{"compound": "Hg2ZnSb2", "space_group": "P3m1", "system": "-1% biaxial strain in the (0001) plane", "method": "HSE06", "near-Fermi-level density of states (DOS, window half-width ≈ 0.2 eV) [states/eV per atom]": 0.332}
{"compound": "Ta", "space_group": "Im-3m", "system": "[001], [110] shear strain component = +3.38%", "observed": "unstrained Ta (Im-3m): band gap = 0 eV (a metal, no gap)", "method": "BEEF-vdW", "theoretical band gap [eV]": 0.00}
{"compound": "Li4HfS4", "space_group": "I-42m", "method": "WC", "K_0 [GPa]": 25}
{"compound": "TiPt2Al5", "space_group": "I4/mmm", "method": "EAM (force field)", "remark": "doubtful: it relaxed to a cell whose proportions differ from the given one's by over 8%", "modulus of rigidity (Hill average) [GPa]": 38.23, "Young's modulus (Voigt–Reuss–Hill average) [GPa]": 104.2, "elastic tensor component C11 [GPa]": 186.7, "elastic tensor component C12 [GPa]": 128.2, "elastic tensor component C13 [GPa]": 106.6, "elastic tensor component C33 [GPa]": 129.4}
{"compound": "L12 PtNi3", "system": "(111)-plane biaxial strain: +2%", "method": "LDA", "volume per atom [Å³ per atom]": 11.6}
{"compound": "YTaO4", "space_group": "P-4m2", "system": "P = 2.5 GPa", "observed": "YTaO4 (P2/c) at ambient pressure: volume = 12.25 Å³/atom (diffraction)", "method": "r²SCAN", "volume per atom [Å³ per atom]": 11.3}
{"compound": "GeIn4STe6", "space_group": "P-3m1", "method": "WC", "theoretical band gap [eV]": 0.00}
{"compound": "NaCd2GaO4", "space_group": "I-42m", "method": "PBEsol", "remark": "without LO-TO splitting", "highest phonon wavenumber at q = 0 (without LO–TO splitting) [cm^-1]": 616}